{"compound": "Cd3Hg3Se2TeS3", "space_group": "Cm", "method": "HSE12", "calculated bandgap [eV]": 0.76}
{"compound": "Ni2CuIn3", "space_group": "P-3m1", "method": "HSE", "calculated bandgap [eV]": 0.00}
{"compound": "smithsonite (ZnCO3)", "space_group": "R-3c", "system": "-1% biaxial strain in the (11-20) plane", "method": "PBE0", "calculated bandgap [eV]": 6.59}
{"compound": "Ga3AlN4", "space_group": "P-43m", "system": "+1.6% uniaxial strain along [001], other dimensions held", "method": "HSE", "calculated bandgap [eV]": 3.49, "observed": "Ga3AlN4 (alloy, P63mc): band gap = 3.95 eV (film, 106 nm, 300 K, spectroscopic ellipsometry)"}
{"compound": "Hf2MoC3", "space_group": "C2/m", "method": "BEEF-vdW", "calculated bandgap [eV]": 0.00}
{"compound": "Ra2ZrSnO6", "space_group": "Fm-3m", "system": "+2% biaxial strain in the (001) plane, other dimensions held", "method": "HSE", "calculated bandgap [eV]": 4.99}
{"compound": "L12 TiIr3", "space_group": "Pm-3m", "system": "+2% (001) biaxial strain", "method": "rev-vdW-DF2", "calculated bandgap [eV]": 0.00}
{"compound": "Li2CdPbO4", "space_group": "I-42m", "method": "CAM-B3LYP+SOC", "calculated bandgap [eV]": 4.92}
{"compound": "Ag4TiS4", "space_group": "I-42m", "system": "using the Ag4TiSe4 cell parameters", "method": "DFT-LDA", "calculated bandgap [eV]": 0.87}
{"compound": "K2SrTa2O7", "space_group": "I4/mmm", "system": "pressure: 12 GPa", "method": "AK13", "calculated bandgap [eV]": 2.81, "observed": "K2SrTa2O7 (I4/mmm): optical gap = 3.8 eV (roughly, at an unstated temperature, by diffuse reflectance, on a powder)"}
{"compound": "LaZnSi", "space_group": "Imma", "method": "HSE", "calculated bandgap [eV]": 0.00}
{"compound": "Li6PO5I", "space_group": "F-43m", "system": "using the Li6PO5Br cell parameters", "method": "HSE", "calculated bandgap [eV]": 7.18}